[DFT (PBEsol)] cubic CsPbCl3 (Pm-3m): directionally averaged hole effective mass (harmonic mean) = 0.169 m_e, G_Hill = 10.17 GPa, aggregate Young's modulus Y (VRH) = 26.91 GPa, stiffness matrix element C11 = 59.89 GPa, stiffness matrix element C12 = 8.15 GPa [measured: shear modulus = 5.67 GPa (cubic perovskite, single crystal, 323 K, isotropic Hill average from single-crystal elastic constants, ultrasonic pulse)]
[DFT (PBEsol)] InAlO3 (R32, rhombohedral) (remark: doubtful): directionally averaged hole effective mass (harmonic mean) = 1.691 m_e
[GFN1-xTB (tight binding)] MoW3Se8 (Imm2, orthorhombic), under biaxial strain of -0.75% in the (010) plane: directionally averaged hole effective mass (harmonic mean) = 0.831 m_e, energy difference ΔE with respect to the unstrained lattice = 1.264 meV/atom, ⟨σ_∥⟩ (tension positive) = -1.447 GPa
[DFT (PBEsol)] PbHfSr2O6 (P4/mmm, tetragonal) (remark: doubtful): directionally averaged hole effective mass (harmonic mean) = 0.559 m_e
[DFT (PBE)] Al2Sc2YN5 (R3m, rhombohedral), under biaxial strain of +1.5% in the (10-10) plane (remark: doubtful: the gap is so narrow that the bands may be inverted): directionally averaged hole effective mass (harmonic mean) = 0.408 m_e
[DFT (PBEsol)] tetragonal ZrOS, under biaxial strain of -1.2% in the (110) plane: directionally averaged hole effective mass (harmonic mean) = 0.464 m_e, energy difference ΔE with respect to the unstrained lattice = 4.504 meV/atom, ⟨σ_∥⟩ (tension positive) = -4.569 GPa
[GFN1-xTB (tight binding)] h-BN (P6_3/mmc, hexagonal), +1.6% strain applied along the [11-20] axis (remark: doubtful): directionally averaged hole effective mass (harmonic mean) = 1.266 m_e
[DFT (PBE)] SnCdBr6, two-dimensional structure, fixed ZnSnBr6 cell (remark: doubtful): directionally averaged hole effective mass (harmonic mean) = 1.764 m_e
[r2SCAN+rVV10] open-framework Si (Si24) (Cmcm), -3% biaxial strain in the (100) plane: directionally averaged hole effective mass (harmonic mean) = 0.295 m_e, energy difference ΔE with respect to the unstrained lattice = 25.95 meV/atom, ⟨σ_∥⟩ (tension positive) = -6.616 GPa [measured: unstrained Si (Fd-3m): hole mass = 0.49 m_e (300 K)]
[DFT (PBEsol)] NbGaO4 (P2_1/c, monoclinic), fixed AlNbO4 cell: directionally averaged hole effective mass (harmonic mean) = 1.808 m_e
[DFT (PBEsol)] AlInSb2 (P-4m2, tetragonal): directionally averaged hole effective mass (harmonic mean) = 0.080 m_e
[DFT (r2SCAN)] As3N5 (Imm2), +2.4% biaxial strain in the (100) plane, other dimensions held: directionally averaged hole effective mass (harmonic mean) = 1.428 m_e, energy difference ΔE with respect to the unstrained lattice = 5.873 meV/atom, ⟨σ_∥⟩ (tension positive) = 3.662 GPa
[optB88-vdW] Pb5S2SeTe2 (I4mm, tetragonal): directionally averaged hole effective mass (harmonic mean) = 0.343 m_e
[DFT (PBE)] SnHf2S6 (P-3m1, trigonal): directionally averaged hole effective mass (harmonic mean) = 0.713 m_e
[DFT (PBE)] Cd2PbS3 (Imm2, orthorhombic) (remark: doubtful): directionally averaged hole effective mass (harmonic mean) = 1.327 m_e
[rSCAN] Zr2Pb4Sb2O13 (Imm2, orthorhombic), under uniaxial strain of -3.6% in the [100] direction, other dimensions fixed (remark: doubtful): directionally averaged hole effective mass (harmonic mean) = 0.934 m_e
[rVV10] SnZrO3 (P4mm): directionally averaged hole effective mass (harmonic mean) = 0.531 m_e
[r2SCAN+D3(BJ)] Mo4SSe7 (Pm, monoclinic), -2% strain applied along the [100] axis: directionally averaged hole effective mass (harmonic mean) = 0.950 m_e, energy difference ΔE with respect to the unstrained lattice = 4.663 meV/atom, uniaxial normal stress (compression negative) = -3.750 GPa
[LDA (VWN)] CuBiBr2I2 (P2/m) (remark: doubtful: the gap is so narrow that the bands may be inverted): directionally averaged hole effective mass (harmonic mean) = 0.981 m_e
[SCAN] Ga3InN4 (Pm, monoclinic), -2% strain applied along the [010] axis: directionally averaged hole effective mass (harmonic mean) = 0.372 m_e, energy difference ΔE with respect to the unstrained lattice = 4.305 meV/atom, uniaxial normal stress (compression negative) = -5.307 GPa
[LDA (VWN)] Pb4SSe2Te (C2/m), +1% uniaxial strain along [010] (remark: doubtful: the gap is so narrow that the bands may be inverted): directionally averaged hole effective mass (harmonic mean) = 0.109 m_e
[DFT (PBE)] ZrSiC2 (P6_3mc, hexagonal): directionally averaged hole effective mass (harmonic mean) = 0.700 m_e
[r2SCAN+rVV10] Zr2SSe3, two-dimensional structure: directionally averaged hole effective mass (harmonic mean) = 0.227 m_e
[DFT (PBEsol)] GaSc2N3 (Cm, monoclinic), fixed In2GaN3 cell: directionally averaged hole effective mass (harmonic mean) = 1.558 m_e
[DFT (PBE)] Al6AsP2Sb3 (Cm, monoclinic): directionally averaged hole effective mass (harmonic mean) = 0.212 m_e
[DFT (PBE)] half-Heusler NiTiGe (F-43m, cubic): directionally averaged hole effective mass (harmonic mean) = 0.872 m_e, G_Hill = 83.12 GPa, aggregate Young's modulus Y (VRH) = 209.4 GPa, stiffness matrix element C11 = 238.7 GPa, stiffness matrix element C12 = 98.41 GPa
[WC] Zr2SrCaO6 (Cmmm, orthorhombic) (remark: doubtful): directionally averaged hole effective mass (harmonic mean) = 1.245 m_e
[LAK] ilmenite-type MnGeO3 (R-3, rhombohedral): directionally averaged hole effective mass (harmonic mean) = 2.624 m_e, largest local spin magnetic moment μ_spin = 4.514 μB [measured: ordered moment = 4.6 μB (for Mn, 4.2 K, time-of-flight neutron powder diffraction)]
[DFT (PBEsol)] TiO2 (P3_221, trigonal), under biaxial strain of +1.6% in the (0001) plane (remark: doubtful): directionally averaged hole effective mass (harmonic mean) = 1.529 m_e [measured: unstrained TiO2 (anatase, I41/amd): hole mass = 0.8 m_e (298 K)]
[DFT (PBEsol)] GaAlS3 (Cm) (remark: doubtful): directionally averaged hole effective mass (harmonic mean) = 0.841 m_e
[DFT (PBEsol)] AuLiClI (Pmm2, orthorhombic): directionally averaged hole effective mass (harmonic mean) = 0.495 m_e
[DFT (PBE)] YLuO3 (P3m1, trigonal): directionally averaged hole effective mass (harmonic mean) = 0.904 m_e